First-principles data

| Compound | Symmetry | Functional | Result | expt. |
|---|---|---|---|---|
| lanthanum nickel scandium oxide (La2NiScO6) | No. 14 | r2SCAN+U | maximum atomic magnetic moment μ_max 0.98 Bohr magnetons; magnetic polarization J 0.00 T; energy advantage of parallel spin alignment over the best alternative arrangement -3 meV per magnetic atom | - |
| Fe2O(PO4) | No. 15 | r2SCAN+U | maximum atomic magnetic moment μ_max 3.93 Bohr magnetons; magnetic polarization J 0.00 T; energy advantage of parallel spin alignment over the best alternative arrangement -57 meV per magnetic atom | Fe2O(PO4) (Pnma): ordered moment = 4.22 μB (for Fe, the larger of two iron sites, at 12.1 K) |
| Mo4CoSiB2 | No. 140 | r2SCAN meta-GGA | maximum atomic magnetic moment μ_max 1.61 Bohr magnetons; magnetic polarization J 0.28 T; abs(P(EF)) 19 %; energy advantage of parallel spin alignment over the best alternative arrangement 21.1 meV per magnetic atom | - |
| europium niobium molybdenum nitride (Eu2NbMoN4) | No. 51 | DFT (PBE) | maximum atomic magnetic moment μ_max 6.36 Bohr magnetons; magnetic polarization J 1.52 T; abs(P(EF)) 95 %; energy advantage of parallel spin alignment over the best alternative arrangement 9 meV per magnetic atom | - |